Computed values

C10H8N2S [P-1] was studied in r2SCAN+D3(BJ), where its theoretical smallest valence-to-conduction band gap at the same k-point equals 3.402 eV.
Within rMS-RPBEl, triclinic Ag3Al4Mg2Pd [P1, triclinic] (+2.4% uniaxial strain parallel to [100]) is found to have a theoretical electronic band gap of 0.00 eV.
Within LDA, L21 Co2GeMn (biaxial ε∥ = -3%, (001) plane) is found to have a density of electronic states g(E) within roughly 0.2 eV on either side of the Fermi level of 0.603 states/eV per atom, an average Fermi velocity of 3.153 10⁵ m/s, a spin polarization near EF of 8.17 %, a maximum local spin moment of 2.848 μB, a magnetocrystalline anisotropy K per atom (K > 0 for an easy axis) of 0.074 meV atom⁻¹ and a magnetocrystalline anisotropy energy per unit volume (positive values favor an easy axis) of 1.106 MJ/m³. In the lab, unstrained Co2GeMn (Fm-3m) shows an ordered moment of 3.25 μB (for Mn, XMCD).
tetragonal Au3CuLa2Pb4 [P-4m2, tetragonal] was studied in r2SCAN (remark: doubtful), where its density of electronic states g(E) within roughly 0.2 eV on either side of the Fermi level equals 0.347 states/eV per atom.
Within BEEF-vdW, Sc5FeTe4 [I4/m] (at 0.5 GPa) is found to have a density of electronic states g(E) within roughly 0.2 eV on either side of the Fermi level of 0.592 states/eV per atom, a spin polarization near EF of 48.09 % and a maximum local spin moment of 0.150 μB.
Within LDA, tetragonal CoHfNbSi2 [I-4m2, tetragonal] is found to have a formation energy of -0.25 eV atom⁻¹.
Within r2SCAN+D3(BJ), triclinic C16H4F6P2S2 [P-1, triclinic] is found to have a formation energy of -0.35 eV atom⁻¹.
Within vdW-DF2, rhombohedral Ga2Sb2Se3Te3 [R3m, rhombohedral] is found to have a density of electronic states g(E) within roughly 0.2 eV on either side of the Fermi level of 0.165 states/eV per atom.
Within evGW0@r2SCAN, tetragonal CoF6Sn [I4/m, tetragonal] (collinear AFM, moments changing sign from one (110) plane to the next) (remark: doubtful: the cells may differ in a second way, such as a distortion that only some of them made, so their differences needn't come from the stated change) is found to have a theoretical electronic band gap of 5.05 eV.
Na2YBiO4 [P2/m] was studied in OFR2, where its mh* (harmonic average over directions) equals 1.022 m₀.
orthorhombic Hf3Sn [Cmcm, orthorhombic] was studied in HSE06, where its density of electronic states g(E) within roughly 0.2 eV on either side of the Fermi level equals 0.541 states/eV per atom.
Within HISS, rhombohedral PdSe [R-3m, rhombohedral] is found to have a theoretical electronic band gap of 0.00 eV. When PdSe (B34, P42/m) is measured, the band gap is 0.2 eV (polycrystal, thermal gap, n-type).
Within MACE-MPA-0 (machine-learned potential), tetragonal InN2V7 [P4/mmm, tetragonal] is found to have a volume of 12.7 Å^3/atom.
Within HSE06, rhombohedral Cd2Mg2Te5Zn [R3m, rhombohedral] (remark: doubtful: it includes the strain energy of another functional's geometry) is found to have a formation energy of -0.57 eV atom⁻¹.
Within HSE06+D3, C2H3P [Cmc21] (remark: doubtful) is found to have an electron effective mass of 1.48 m₀.
rhombohedral Au3NbSeTe3 [R3m, rhombohedral] was studied in PBEsol, where its elastic stiffness c13 equals 21.92 GPa, its elastic stiffness c33 equals 57.54 GPa, its elastic stiffness c44 equals 20.49 GPa, its Poisson's ratio (Voigt–Reuss–Hill average) equals 0.266, its longitudinal wave speed cL in a polycrystal equals 2.657 km/s and its speed of sound (shear waves, polycrystal) equals 1.501 km/s.
monoclinic Br6HfHg3Se2 [P21/c, monoclinic] (+1.12% shear, axes [100] and [010]) was studied in HSE06, where its average nearest-neighbor distance equals 2.573 Å, its distance from selenium to the closest atom in its first coordination shell equals 2.528 Å and its longest Se–neighbour distance in the first coordination sphere equals 2.552 Å.
tetragonal Al7Ni3Pt2Rh2 [P4/mmm, tetragonal] was studied in r2SCAN+rVV10, where its density of electronic states g(E) within roughly 0.4 eV on either side of the Fermi level equals 0.352 states/eV per atom.
rhombohedral Cu3K2P2Rb [R-3m, rhombohedral] (+2.25% uniaxial strain parallel to [11-20]) was studied in LDA (remark: doubtful), where its mh* (harmonic average over directions) equals 0.853 m₀.
Within PBEsol, triclinic Hg3Rb2S8Sn2 [P-1, triclinic] is found to have a formation energy of -0.54 eV atom⁻¹.
CdCoSe2 [P-4m2] was studied in optB88-vdW (remark: not the ground state), where its maximum local spin moment equals 2.324 μB.
Within MS1, tetragonal Ba2BiPd4Sn3 [P-4m2, tetragonal] is found to have a density of electronic states g(E) within roughly 0.2 eV on either side of the Fermi level of 0.548 states/eV per atom.
Within SevenNet-0 (machine-learned potential), trigonal LaO3Sc [P3m1, trigonal] is found to have a formation energy of -3.38 eV atom⁻¹.
monoclinic C6H10F6N2Si [P2/c, monoclinic] was studied in r2SCAN+rVV10, where its volume equals 9.0 Å^3/atom. Measurements on it find a volume of 9.40 Å³/atom (100 K, diffraction).
Within r2SCAN, monoclinic CCrN5NbW4 [Pm, monoclinic] is found to have a mean Cr-site bond distance (CN = 6) of 2.210 Å.
tetragonal AgF4Sc [P4/mmm, tetragonal] was studied in HSE06, where its theoretical density equals 4.895 g/cm3, its average nearest-neighbor distance equals 2.225 Å, its unit cell dimension a equals 3.609 Å, its lattice constant c equals 5.959 Å and its mean Sc-site bond distance (CN = 8) equals 2.161 Å.
orthorhombic Hf2MoN6Nb3 [Amm2, orthorhombic] was studied in r2SCAN, where its longest Hf–neighbour distance in the first coordination sphere equals 2.310 Å.
Within B3PW91, T-phase BiFeO3 (-1.2% uniaxial strain parallel to [110]) is found to have a net spin moment of 0.00 μ_B/atom. Experimentally, BiFeO3 (perovskite) has a saturation moment per atom of 0.01 μB (in a saturating field, 5 K, weak ferromagnetism of canted antiferromagnet, epitaxial film, SQUID magnetometry).
rhombohedral Pt3W [R-3m, rhombohedral] was studied in EAM (force field), where its VRH shear modulus G equals 42.90 GPa, its Young's modulus (Voigt–Reuss–Hill average) equals 120.8 GPa, its elastic stiffness c11 equals 300.9 GPa, its elastic stiffness c12 equals 187.7 GPa, its elastic stiffness c13 equals 171.0 GPa and its elastic stiffness c33 equals 308.8 GPa.
monoclinic AgInMgTe3 [Cm, monoclinic] was studied in PBEsol+D3 (remark: doubtful: it includes the strain energy of another functional's geometry), where its formation energy equals -0.37 eV atom⁻¹.
Within SevenNet-0 (machine-learned potential), Zr4TiN5 [C2/m] is found to have a volume of 13.8 Å^3/atom.
orthorhombic H11Na2O8P [Pmn21, orthorhombic] (+1.5% uniaxial strain parallel to [100]) was studied in r2SCAN+D3(BJ), where its theoretical electronic band gap equals 5.99 eV.